Sr₂EuBiO₃ (space group C2, No. 5) by r2SCAN+rVV10 -> ρ 5.01 g/cm3, decomposition energy (negative if stable) 463 meV per atom, crystal binding energy relative to isolated atoms 4.66 eV atom⁻¹, density of states at the Fermi level 0.52 per eV per atom
Ca₃Ag₂ (space group R3̄, No. 148) by DFT (r2SCAN) -> ρ 3.80 g/cm3, decomposition energy (negative if stable) 0 meV per atom, crystal binding energy relative to isolated atoms 2.66 eV atom⁻¹, density of states at the Fermi level 0.63 per eV per atom
Tm₄Ag₇In₅ (space group P4̄3m, No. 215) by DFT-PBE -> atomic volume 21 Å3/atom
zinc-blende GeC by DFT (r2SCAN) -> enthalpy of formation 0.4 eV atom⁻¹
Be₄P₂Se (space group I4̄m2, No. 119) by r2SCAN+rVV10 -> ρ 2.96 g/cm3, decomposition energy (negative if stable) 8 meV per atom, crystal binding energy relative to isolated atoms 4.12 eV atom⁻¹
KAuI₃ (space group I4/mmm, No. 139) by r2SCAN+rVV10 -> enthalpy of formation -0.7 eV atom⁻¹
MnSbO₄ (space group P2₁/c, No. 14) by r2SCAN+U -> enthalpy of formation -1.8 eV atom⁻¹
α-CdSO₄ by DFT-PBE -> atomic volume 13 Å3/atom [experimental value: volume = 12.12 Å³/atom (diffraction)]
CsCu2F7 (space group P4/mmm) by DFT (r2SCAN) -> ρ 4.47 g/cm3, decomposition energy (negative if stable) 9 meV per atom, crystal binding energy relative to isolated atoms 3.43 eV atom⁻¹
TlAuS (space group Pnma, No. 62) by r2SCAN+rVV10 -> bulk modulus B0 44 GPa
Fe3O4 (space group Imma) by hybrid DFT (HSE06) -> enthalpy of formation -1.7 eV atom⁻¹ [experimental value: Fe3O4 (magnetite, α, Fd-3m): formation enthalpy = -1118.4 kJ/mol (298 K)]
YTiO₃ (space group R3c, No. 161) by DFT (r2SCAN) -> ρ 5.16 g/cm3, decomposition energy (negative if stable) 79 meV per atom, crystal binding energy relative to isolated atoms 6.94 eV atom⁻¹, density of states at the Fermi level 0.19 per eV per atom